Calculated properties

Q: What does WC give for lanthanum orthoniobate (space group P$\bar{4}$m2)?
A: The theoretical smallest direct gap is 2.041 eV.
As measured, LaNbO4 (monoclinic fergusonite, C2/c) has a band gap of 4.35 eV (powder, UV-vis diffuse reflectance).

Task: estimate the GW (G₀W₀@PBEsol) result for orthorhombic germanium(II) selenide.
Answer: theoretical smallest direct gap 1.181 eV
In experiments on GeSe (Pnma), the smallest direct gap is 1.15 eV (single crystal, room-temperature absorption).